{"compound": "NiAs-type vanadium(II) sulfide", "space_group": "P6_3/mmc, #194", "system": "at 10 GPa", "method": "vdW-DF3-opt1", "average volume per atom [Å³/atom]": 12.3, "expt.": "VS (P63/mmc) at ambient pressure: volume = 14.21 Å³/atom (diffraction)"}
{"compound": "Zr2TiWN4", "space_group": "C2/m, #12", "system": "-1% biaxial strain in the (100) plane", "method": "GGA-PBEsol", "electronic density of states near the Fermi level (within about 0.2 eV) [states/eV per atom]": 0.347, "strain energy per atom [meV/atom]": 3.025, "mean in-plane stress σ_∥ (positive = tensile) [GPa]": -4.438}
{"compound": "Au5Li", "space_group": "P-62m", "method": "TM", "average volume per atom [Å³/atom]": 16.5}
{"compound": "V4CuTe8", "space_group": "F-43m, #216", "method": "GGA-PBEsol", "remark": "without LO-TO splitting", "top zone-centre optical mode [cm-1]": 280}
{"compound": "TaSn3S3Se5", "space_group": "Pm, #6", "method": "r2SCAN+rVV10", "formation energy from the elements [eV atom⁻¹]": -0.61}
{"compound": "La4Y3AlO12", "space_group": "P-1, #2", "system": "+1.2% biaxial strain in the (100) plane", "method": "r²SCAN", "calculated E_gap [eV]": 4.68}
{"compound": "Pt2CuZn", "space_group": "Fm-3m, #225", "method": "HSE", "remark": "doubtful: it includes the strain energy of another functional's geometry", "relative energy vs. the I4/mmm polymorph [meV/atom]": -8.32}
{"compound": "TiV2CrN4", "space_group": "Imma, #74", "system": "Imma order with 62% unlike pairs", "method": "r²SCAN", "remark": "doubtful: it includes the strain energy of another functional's geometry", "E − E(P2/m ordering) [meV/atom]": 49.91}
{"compound": "CuScTe2", "space_group": "Pm, #6", "system": "on the lattice of CuAlTe2", "method": "rev-vdW-DF2", "B_0 [GPa]": 36}
{"compound": "Hg4SrAs2", "space_group": "R-3m, #166", "system": "-2.4% uniaxial strain along [11-20]", "method": "HSE", "electronic density of states near the Fermi level (within about 0.2 eV) [states/eV per atom]": 0.258}
{"compound": "YSc2SiC", "space_group": "P4/mmm, #123", "method": "r2SCAN-L", "formation energy from the elements [eV atom⁻¹]": -0.67}
{"compound": "CaLiSeF", "space_group": "P4/nmm, #129", "method": "r²SCAN", "calculated smallest direct gap [eV]": 3.635}
{"compound": "thortveitite (scandium pyrosilicate)", "space_group": "C2/m, #12", "system": "at 5 GPa", "method": "HSE", "longest Si–X distance (X = first-shell neighbor) [Å]": 1.624, "volume change [%]": -2.737}
{"compound": "orthorhombic AgCNS", "space_group": "Pnnm, #58", "system": "+3% biaxial strain in the (001) plane", "method": "GGA-PBEsol", "hole conductivity effective mass (directional harmonic mean) [m_0]": 0.812, "strain energy per atom [meV/atom]": 1.983, "mean in-plane stress σ_∥ (positive = tensile) [GPa]": 0.588}
{"compound": "W5Mn3", "space_group": "P4/mmm, #123", "method": "vdW-DF-C09", "remark": "doubtful: it includes the strain energy of another functional's geometry", "formation energy from the elements [eV atom⁻¹]": 0.19}
{"compound": "CoAl2", "space_group": "I4/mmm, #139", "method": "r²SCAN", "remark": "doubtful: differences from other cells or methods may come from unequal k-meshes, smearings or other settings", "elastic tensor component C11 [GPa]": 190.7, "elastic tensor component C12 [GPa]": 166.5, "elastic tensor component C13 [GPa]": 121.7, "elastic tensor component C33 [GPa]": 222.7, "elastic tensor component C44 [GPa]": 158.6}
{"compound": "C16H10HgN4O2", "space_group": "P-1, #2", "system": "at 3 GPa", "method": "rVV10", "hole conductivity effective mass (directional harmonic mean) [m_0]": 1.273}
{"compound": "SrPbSn2O6", "space_group": "I-42m, #121", "system": "+3% biaxial strain in the (100) plane", "method": "HSE", "average volume per atom [Å³/atom]": 13.8}
{"compound": "AuNiCo6In4", "space_group": "P3m1, #156", "method": "MACE-MPA-0 (machine-learned potential)", "Voigt–Reuss–Hill shear modulus [GPa]": 26.32, "E_Hill [GPa]": 73.77, "elastic tensor component C11 [GPa]": 202.3, "elastic tensor component C12 [GPa]": 101.5, "elastic tensor component C13 [GPa]": 86.17, "elastic tensor component C33 [GPa]": 177.4}
{"compound": "Cu5Fe", "space_group": "Cmmm, #65", "method": "GGA-PBEsol", "spin polarization near the Fermi level [%]": -64.98, "Voigt–Reuss–Hill shear modulus [GPa]": 58.53, "E_Hill [GPa]": 157.3, "isotropic Poisson ratio (VRH)": 0.344, "polycrystalline longitudinal sound velocity [km s⁻¹]": 5.202, "aggregate shear-wave velocity V_S [km s⁻¹]": 2.539}
{"compound": "AgFeS2", "space_group": "P63/mmc", "method": "PBEsol+DMFT", "maximum PM-phase persistent d-shell moment [μB]": 0.950, "largest instantaneous d-electron local moment [μB]": 1.674, "quasiparticle mass enhancement 1/Z": 2.841}
{"compound": "C6H4BCl3N2Se", "space_group": "C2/m, #12", "system": "at 1.5 GPa", "method": "r2SCAN+rVV10", "average volume per atom [Å³/atom]": 12.8, "expt.": "C6H4BCl3N2Se (C2/m) at ambient pressure: volume = 14.43 Å³/atom (296 K, diffraction)"}
{"compound": "NaAg2AlF6", "space_group": "Fm-3m, #225", "system": "at 6 GPa", "method": "HSE", "electron effective mass m* [m_0]": 0.50}
{"compound": "KRb3Li4Te4", "space_group": "I4mm, #107", "system": "-1.5% biaxial strain in the (001) plane, other dimensions held", "method": "HISS", "remark": "doubtful", "hole conductivity effective mass (directional harmonic mean) [m_0]": 0.762}
{"compound": "BaSrCrSnO6", "space_group": "F-43m, #216", "system": "+1.5% biaxial strain in the (001) plane", "method": "r²SCAN", "crystallographic density D_x [g cm⁻³]": 6.308, "mean nearest-neighbour distance [Å]": 2.129, "shortest Sn–neighbor distance in the first coordination shell [Å]": 2.050, "longest Sn–X distance (X = first-shell neighbor) [Å]": 2.074, "perpendicular strain ε_⊥ along the (001) normal [%]": -1.236}
{"compound": "MnRh2In", "space_group": "P4/mmm, #123", "system": "-2% biaxial strain in the (001) plane", "method": "GGA-PBEsol", "lowest ω_opt(Γ) (< 0 if imaginary) [cm-1]": 130.9}
{"compound": "2H-YCuO2", "space_group": "P63/mmc", "system": "+2.4% biaxial strain in the (10-10) plane, other dimensions held", "method": "HSE", "electron effective mass m* [m_0]": 0.68}
{"compound": "HfTa", "space_group": "Pm-3m, #221", "system": "-1.5% biaxial strain in the (001) plane", "method": "LDA (VWN)", "electronic density of states near the Fermi level (within about 0.2 eV) [states/eV per atom]": 1.807, "avg. Fermi velocity v_F [10⁵ m/s]": 4.385}
{"compound": "CsBe4As3", "space_group": "P4/mmm", "method": "BEEF-vdW", "hole conductivity effective mass (directional harmonic mean) [m_0]": 0.269}
{"compound": "C32H22O2", "space_group": "P21/c", "method": "rVV10", "remark": "doubtful: the cell isn't fully relaxed", "hole conductivity effective mass (directional harmonic mean) [m_0]": 0.786}
{"compound": "Pd7Al", "space_group": "I4/mmm, #139", "system": "-1.6% biaxial strain in the (001) plane", "method": "SCAN+rVV10", "electronic density of states near the Fermi level (within about 0.2 eV) [states/eV per atom]": 1.019}
{"compound": "AlRu2MoN4", "space_group": "P3m1, #156", "system": "on the lattice of CrRu2MoN4", "method": "r2SCAN+rVV10", "electronic density of states near the Fermi level (within about 0.2 eV) [states/eV per atom]": 0.558}